| Crystal | expt. | Method | Volume [Å³ per atom] |
|---|---|---|---|
| rock-salt SnTe | volume 31.11 Å³/atom (diffraction) | MACE-MPA-0 (machine-learned potential) | 32.7 |